LiGa in Fd-3m was studied in r2SCAN, where its cell volume per atom equals 15 Å^3/atom. Experimentally, it has a volume of 14.54 Å³/atom (diffraction).
B6P in R-3m (under 6 GPa) was studied in PET-OMat-S (machine-learned potential), where its cell volume per atom equals 9 Å^3/atom.
Within PET-MAD-S 1.6 (machine-learned potential), wurtzite InP in P63mc (at 1.5 GPa) is found to have a cell volume per atom of 25 Å^3/atom. Experiment gives InP (F-43m) at ambient pressure a volume of 25.03 Å³/atom (diffraction).
Bi2MnFeO6 in P4/mmm was studied in PBE, where its cell volume per atom equals 12 Å^3/atom.
Within PET-OMat-S (machine-learned potential), In2AlSbAs2 in Imm2 is found to have a cell volume per atom of 30 Å^3/atom.
TiTaCSn in P3m1 was studied in SevenNet-l3i5 (machine-learned potential), where its cell volume per atom equals 18 Å^3/atom.
Within PET-OMat-S (machine-learned potential), chalcopyrite CdSnAs2 is found to have a cell volume per atom of 30 Å^3/atom.
Ni3Fe in R-3m (under 12 GPa) was studied in SevenNet-0 (machine-learned potential), where its cell volume per atom equals 10 Å^3/atom. Experiment gives Ni3Fe (Pm-3m) at ambient pressure a volume of 11.14 Å³/atom (diffraction).